We ran r2SCAN+rVV10 on orthorhombic ZnSiN2 and found that its r2SCAN-BTE phonon thermal conductivity at 300 K, maximised over all directions is 63.71 W m-1 K-1.

We ran r²SCAN on NaGaGe2O6 clinopyroxene and found that its highest zone-centre vibrational wavenumber excluding the longitudinal-optical (LO) shift is 929 1/cm, its relative contribution of the most intense infrared peak in the range 770–1250 cm⁻¹ to the total intensity of the whole spectrum is 14 %, its integrated intensity of the strongest infrared band in the 770–1250 cm⁻¹ region is 863 km/mol per formula unit and its ΣI_IR/V (770–1250 cm⁻¹) is 16.85 km/mol per Å³.

When Sn3O4 (P21/c) is calculated with HSE, the enthalpy of formation is -1.43 eV/atom.

When Sr3CdIrO6 (R-3c) is calculated with r²SCAN (remark: the magnetic order is undecided), the magnetic moment is 0.09 Bohr magnetons per atom.

We ran HSE on Cd4Te3Se (Pmm2) and found that its calculated minimum direct band gap is 1.39 eV.

When Ti2VIn (Cmcm) is calculated with r²SCAN, the bulk modulus is 106 GPa.

When GdPdSi3 (P2/m) is calculated with r2SCAN+rVV10, the enthalpy of formation is -0.67 eV/atom.

We ran r²SCAN on spinel MgV2O4 (Fd-3m) and found that its calculated E_g is 0.52 eV.

When Nb3B4 (Immm) is calculated with r2SCAN with the coupling to phonons, the γ (r2SCAN, with SOC correction if any) is 6.09 mJ/(mol K²).

When Sc2TeS (R3m) is calculated with r²SCAN, the theoretical density is 4.91 g cm⁻³, the energy relative to the most stable decomposition products is 41 meV atom⁻¹, the cohesive energy is 5.04 eV/atom and the Fermi-level density of states is 0.12 per eV per atom.

When a Mg2Zr5O12(10-4) slab (P-1) is calculated with r2SCAN+rVV10, the γ_surf is 1.35 J/m².

When a TmTe5(021) slab (Cmcm) is calculated with r2SCAN+rVV10, the vacuum work function is 4.91 eV.

We ran r2SCAN+rVV10 on As2Te2Se (R-3m) and found that its average volume per atom is 26.7 A^3/atom.

When InSiS (R-3m) is calculated with r2SCAN+rVV10, the elastic shear modulus is 24 GPa and the Young's modulus of elasticity is 60 GPa.

When Cd2ZnTe3 (Cc) is calculated with r²SCAN, the r2SCAN-calculated ε_inf is 7.65.

We ran HSE on rutile PdF2 (P42/mnm) and found that its average volume per atom is 14.2 A^3/atom. Experiment gives PdF2 (P42/mnm) a volume of 13.64 Å³/atom (diffraction).

We ran Boltzmann equation in r2SCAN on Hf3PtN (Pnma) (temperature: 300) and found that its average phonon linewidth-to-frequency ratio at 300 K from the Boltzmann transport equation with r2SCAN is 0.86 % and its wave-like tunneling fraction of the lattice thermal conductivity at 300 K from the Boltzmann transport equation with r2SCAN is 3.96 %.

We ran Boltzmann equation in r2SCAN on Li3AlH6 (R-3) and found that its wave-like tunneling fraction of the lattice thermal conductivity at 300 K from the Boltzmann transport equation with r2SCAN is 9.72 %, its highest-to-lowest directional ratio of lattice thermal conductivity κ_l at 300 K obtained by solving the BTE with r2SCAN force constants is 1.00, its minimum over directions of the r2SCAN lattice thermal conductivity (LTC) at 300 K is 6.90 W m-1 K-1, its average phonon linewidth-to-frequency ratio at 300 K from the Boltzmann transport equation with r2SCAN is 5.44 % and its average lattice thermal conductivity at 300 K from the Boltzmann transport equation with r2SCAN is 6.94 W m-1 K-1.

We ran HSE on MgSnP2 (I-42d) and found that its calculated E_g is 2.14 eV.

When Tb4IrAg (F-43m) (gap: HSE06, wavelength: 193, period: 100, width: 30, height: 150) is calculated with Meep, on r2SCAN, the ER of the wire-grid polarizer (WGP) at 193 nm is 13.9 dB and the WGP transmittance at 193 nm is 25 %.

We ran r²SCAN on the (001) surface of Sr2Rh7P6 (P-421m) and found that its γ_surf is 1.17 J/m².

When K2Ag2In (Immm) is calculated with r²SCAN, the magnetic moment is 0.00 Bohr magnetons per atom.

When a Sc2SbS(110) slab (Pnma) is calculated with r²SCAN, the vacuum work function is 3.00 eV.

We ran r2SCAN+rVV10 on a Tl6WO12(0001) slab (R-3) and found that its γ_surf is 0.73 J/m².